{"formula": "Hf2Pb", "sg": "I4/mmm", "xc": "HSE06", "average volume per atom [Å³ per atom]": 22.5}
{"formula": "AlIn3SbAs3", "sg": "Pm", "xc": "PET-OMat-S (machine-learned potential)", "arithmetic mean of the Voigt and Reuss shear moduli [GPa]": 23.48, "Young's modulus (Voigt–Reuss–Hill average) [GPa]": 60.41, "Poisson's ratio (Voigt–Reuss–Hill average)": 0.287, "empirically predicted hardness H_V [GPa]": 3.545, "aggregate compressional wave velocity V_P [km s⁻¹]": 3.947, "polycrystalline transverse sound velocity [km s⁻¹]": 2.159}
{"formula": "BrIIn2S2", "sg": "No. 8", "xc": "LDA", "formation enthalpy [eV per atom]": -0.83}
{"formula": "InZnGaAl2", "sg": "I4mm", "xc": "PET-OMAD-S (machine-learned potential)", "formation enthalpy [eV per atom]": 0.05}
{"formula": "NiCuIn4", "sg": "I422", "xc": "PBEsol", "average volume per atom [Å³ per atom]": 18.5}
{"formula": "Li3Sb", "sg": "Fm-3m", "experimental value": "volume 17.75 Å³/atom (diffraction)", "xc": "r2SCAN", "average volume per atom [Å³ per atom]": 17.5}
{"formula": "AlMgPd2", "sg": "No. 225", "xc": "PBEsol", "average DOS within approximately ±0.2 eV of the Fermi level [states/eV per atom]": 0.379, "⟨v_F⟩ [10⁵ m/s]": 9.210, "unscreened plasma energy averaged over polarisation directions [eV]": 8.048, "direction-averaged ρλ [10⁻¹⁶ Ω m²]": 7.658}
{"formula": "Cu8NbTaTi2", "sg": "No. 12", "case": "+1% biaxial strain parallel to (010)", "xc": "HSE06", "computed E_gap [eV]": 0.00}